First-principles data

Compound; Symmetry; System; Method; Result; measured
Mg2FeGaO5; Ima2, #46; -; PBE+U; magnetic moment 0.0 μB/atom; -
PdSn4; Ccce, #68; [001] axis strained uniaxially by -1%; DFT-r2SCAN; "lattice constant a 6.481 Å; lattice constant b 11.66 Å; lattice constant c 6.383 Å; density 8.007 g/cm³; mean distance to the nearest neighbour 2.804 Å; shortest distance from Sn to its first shell of neighbours 2.804 Å"; PdSn4 (Ccce): a = 6.441 Å (298 K, Bond X-ray diffractometry, on the paper's own axes)